Calculated properties

Formula	Space group	Case	Functional	Result	experimental value
K3GaWN4	Pnna, orthorhombic	-	PBEsol	E_form -0.40 eV/atom	-
CaSnO3	R-3	(01-12) surface	DD-RSH-CAM, as a correction to r2SCAN	ionization energy (IE) calculated with the DD-RSH-CAM hybrid functional 7.90 eV; DD-RSH-CAM electron affinity 1.58 eV	CaSnO3 (Pnma): ionisation energy = 8.207 eV (film, 17 nm, in situ UPS)